Computed values

orthorhombic ordered Ta0.5Nb0.5N (Pbcm), 2/2 superlattice; HSE06; calculated energy gap 0.00 eV
tetragonal BaMg2AuZn (I4mm); HSE06; calculated energy gap 0.00 eV
tetragonal NiPtSi (P4/nmm); PBEsol; calculated energy gap 0.00 eV; vs observed: NiPtSi (P-62m): band gap = 0 eV (metallic, no gap)
tetragonal OsCoSn4 (I422); MS-PBEl; calculated energy gap 0.00 eV
V2InC (P63/mmc); PBEsol+DMFT; calculated energy gap 0.00 eV
tetragonal Zr2FeZn (P4/mmm); PBEsol; calculated energy gap 0.00 eV
TaSe2, sheet, two layers, parallel, Se over Se; HSE06+D3(BJ); calculated energy gap 0.00 eV
trigonal YCu3AsP (P-3m1), 2/2 superlattice; HSE06; calculated energy gap 0.00 eV
hexagonal LaAgPb (P63mc); OFR2; calculated energy gap 0.00 eV
monoclinic YLuNb2O8 (C2), 1/1 superlattice; PBEsol; calculated energy gap 3.54 eV
tetragonal TaTiW2 (P4/mmm), 1/1 superlattice; LDA; calculated energy gap 0.00 eV
tetragonal ordered NiPdGe0.5Si0.5 (P4/mmm), 2/2 superlattice; mTASK; calculated energy gap 0.00 eV